Computed values

## Sn2Ge5 (space group P1), neutral tin monovacancy (V_Sn) (site 2 of 4), 28-atom supercell, Sn-rich conditions
r2SCAN meta-GGA results
formation energy: 2.62 eV

## Sc2ZrN3, (001) slab, ~10 Å slab cut parallel to the {110} planes of the cubic parent structure
HSE06 hybrid DFT results
density of states within about 0.2 eV of the Fermi level: 0.252 states/eV per atom

## Cs2Ga2As2O (space group C2/m), (110) surface plane, t_film = 11.4 Å
r2SCAN+D4 results
ionization energy: 3.08 eV

## rock-salt InSb (space group Fm-3m)
r2SCAN meta-GGA results
theoretical band gap: 0.00 eV
experiment: InSb (F-43m): band gap 0.17 eV (298 K, direct)

## RbIn4I5 (space group I4/m), (100) surface plane, t_film = 10.9 Å
r2SCAN+SOC results
surface energy: 0.08 J/m2

## ferroelectric orthorhombic zirconium dioxide, silver replacing zirconium (Ag_Zr), 1 out of 8
HSE06 hybrid DFT results
lattice constant a: 5.269 Å
lattice constant b: 5.058 Å
lattice constant c: 5.109 Å
mean distance from the doped site to its 7 nearest neighbours: 2.304 Å
change in volume per atom: 0.386 %

## Ba2NiF6 (space group P-3m1), (0001) surface plane, t_film = 9.0 Å
r2SCAN meta-GGA results
net magnetic moment: 0.22 μB/atom

## NbIrCo4 (space group F-43m), neutral Ir-on-Co antisite, 24-atom cell
r2SCAN meta-GGA results
mean outward shift of the defect site's first shell of neighbours: 0.067 Å
largest shift of a host atom: 0.087 Å

## BaAg2Sn2 (space group I4/mmm)
HSE06 hybrid DFT results
remark: doubtful: it includes the strain energy of another functional's geometry
formation energy: -0.43 eV/atom

## Pd20Ag3Au (space group I4/mmm)
HSE06 hybrid DFT results
remark: doubtful: it includes the strain energy of another functional's geometry
formation energy: -0.04 eV/atom

## La2Pd2SiGe3 (space group Amm2)
rev-vdW-DF2 results
density of states within about 0.4 eV of the Fermi level: 0.420 states/eV per atom

## lanthanum stannate (space group Fd-3m), strontium replacing lanthanum (Sr_La), 1 out of 8
HISS results
theoretical widest gap near the Fermi level: 5.266 eV
theoretical gap between filled and empty levels: 0.000 eV
largest spin moment on one atom: 0.120 μB
experiment: undoped La2Sn2O7 (pyrochlore, Fd-3m): band gap 4.3 eV

## Pb3Sn2S2Se3 (space group R3m), (11-20) surface plane, t_film = 8.4 Å
DFT-LDA results
remark: doubtful: it includes the strain energy of another functional's geometry
surface energy: 0.40 J/m2

## Ga4As3Bi (space group C2), tellurium replacing arsenic (Te_As) (site 1 of 2), 1 out of 18
r2SCAN meta-GGA results
lattice constant a: 8.295 Å
lattice constant b: 11.78 Å
lattice constant c: 4.157 Å
mean distance from the doped site to its 4 nearest neighbours: 2.747 Å
change in volume per atom: 1.710 %

## AgInGeO4 (space group I-4)
DFT (PBEsol) results
remark: without LO-TO splitting
highest zone-center phonon frequency: 753 cm-1

## YGa3Al2 (space group P-3m1), (11-20) surface plane, t_film = 6.8 Å
MACE-MPA-0 (machine-learned potential) results
surface energy: 0.79 J/m2

## Pb2SnS2Te (space group P-3m1), neutral antisite tellurium on the sulfur sublattice (Te_S), pure-element reservoirs, 24-atom supercell
DFT (PBEsol) results
formation energy: 0.53 eV

## Ga2AlN2P (space group Imm2), (100) surface, 6.8 Å film
r2SCAN meta-GGA results
theoretical band gap: 2.18 eV

## V5Ru2Fe (space group I4/mmm)
r2SCAN meta-GGA results
density of states within about 0.2 eV of the Fermi level: 0.717 states/eV per atom

## Pb6S5Te (space group C2/m), (100) surface plane, t_film = 10.4 Å
sX-LDA results
theoretical smallest direct gap: 1.060 eV

## Pd2P (space group Fm-3m), (111) surface, 9.8 Å film
DFT (PBEsol) results
theoretical band gap: 0.00 eV

## YZr2Ga (space group Cmcm), (110) surface plane, t_film = 8.3 Å
DFT (PBEsol) results
surface energy: 1.65 J/m2

## Sc2TiNbGe2 (space group P-4m2), (001) surface, 22.0 Å film
PET-OMAD-S (machine-learned potential) results
surface energy: 0.93 J/m2

## Ni2AuSn4 (space group R-3m), neutral antisite tin on the nickel sublattice (Sn_Ni), pure-element reservoirs, 28-atom supercell
HSE06 hybrid DFT results
remark: doubtful: it includes the strain energy of another functional's geometry
formation energy: 2.51 eV

## Sn2HgS3 (space group I4/mmm), (100) surface plane, t_film = 3.9 Å
HSE03+SOC results
remark: doubtful: this k-mesh is coarse for a metal
electron affinity: 3.82 eV

## TiBr2I (space group Amm2), neutral bromine monovacancy (V_Br) (site 2 of 3), pure-element reservoirs, 32-atom supercell
SevenNet-l3i5 (machine-learned potential) results
remark: doubtful: it includes the strain energy of another functional's geometry
formation energy: 1.93 eV

## RbPb2Br5 (space group I4/mcm), neutral fluorine in an interstitial position (F_i), 32 atoms per supercell
HSE06 hybrid DFT results
theoretical widest gap near the Fermi level: 3.570 eV
theoretical gap between filled and empty levels: 0.000 eV
experiment: undoped RbPb2Br5 (I4/mcm): optical gap 3.42 eV (polarized optical absorption edge)

## ferrite (iron)
r2SCAN meta-GGA results
density of states within about 0.4 eV of the Fermi level: 0.754 states/eV per atom
spin polarisation near the Fermi level: -64.24 %
largest spin moment on one atom: 2.795 μB
experiment: ordered moment 2.18 μB (for Fe, net of 3d and 4s parts, neutron diffraction)

## Ge5Si (space group R32), carbon replacing silicon (C_Si), 1 out of 8
PET-MAD-S 1.6 (machine-learned potential) results
substitution energy: 2.07 eV

## La4InTe3 (space group I4/mmm), (100) surface plane, t_film = 12.8 Å
r2SCAN+SOC results
density of states within about 0.2 eV of the Fermi level: 0.409 states/eV per atom

## BeCd4Se4S (space group I-4)
DFT (PBEsol) results
hole mass (harmonic mean over directions): 0.243 m_e
shear modulus (Hill average): 20.59 GPa
Young's modulus (Hill average): 55.27 GPa
elastic constant C11: 79.99 GPa
elastic constant C12: 43.85 GPa
elastic constant C13: 50.46 GPa

## ordered CaY2Al0.5Ga0.5O (space group I4/mmm)
HISS results
theoretical band gap: 0.00 eV